Formula, Symmetry, Case, Functional, Magnetization M [μB per atom], experiment
MnCoB2, Pmc21, at 2 GPa, LDA, 0.3, "Co0.5Mn0.5B (alloy, Pnma) at ambient pressure: saturation moment per atom = 0.4245 μB (VSM)"